Simulation summary

WC predicts that ordered Al₀.₅Ga₀.₅As in #8 has an orientationally averaged effective hole mass (harmonic average) of 0.152 m₀.
PBE+D3(BJ) gives a sheet of BiSc3SeTe5 in Cm (1 layer) (remark: doubtful) an E_vac − E_VBM of 4.87 eV.
DFT-PBE predicts that a neutral In antisite on the Ga site in In₂GaAlP₄ in #111 (pure-element reservoirs, 32-atom supercell) has a defect formation enthalpy ΔHf of 0.32 eV.
PBE+D3(BJ) gives AlGaMgS₄ in #160 a V/N of 19.9 Å3/atom.
HSE06@PBE predicts that Sr2PbO4-type Cd₂SnO₄ has a calculated lowest direct band-gap energy E_dir of 2.034 eV.
PET-OMat-S+D3(BJ) (machine-learned potential) predicts that a neutral Si monovacancy (site 1 of 3) in ordered Sn₀.₅Si₀.₅C in #156 (pure-element reservoirs, 36-atom supercell) has a defect formation enthalpy ΔHf of 6.92 eV.
DFT-PBEsol predicts that the (010) surface of Ti2SiGe in C2/m (7.3 Å film) has an electronic density of states near the Fermi level (within about 0.2 eV) of 0.756 states/eV per atom.
DFT (r2SCAN) gives the (112̄0) surface of CuPt-ordered InAs₀.₅Sb₀.₅ (11.1 Å slab) an electron affinity (EA) of 4.12 eV.
DFT-PBEsol gives a substitutional W atom in Mo (doped with 3.12% tungsten) an a of 3.132 angstrom, a mean dopant-site bond length (CN = 8) of 2.715 angstrom and a ΔV/V (per-atom volumes) of 0.100 %.
DFT (LDA) gives the (100) surface of AuCu in #59 (5.6 Å slab) (remark: doubtful: it includes the strain energy of another functional's geometry) a γ_surf of 1.66 J/m².
PBE+D3(BJ) predicts that a sheet of InTe in R3m (1 layer) has a cleavage energy of 0.31 J/m².
Experimentally, Zr2AlC (P63/mmc) has a = 3.323, c = 14.57 Å (powder XRD). DFT (r2SCAN) predicts that Zr₂AlC MAX phase in #194 has an a of 3.319 angstrom and a unit-cell edge length c of 14.58 angstrom.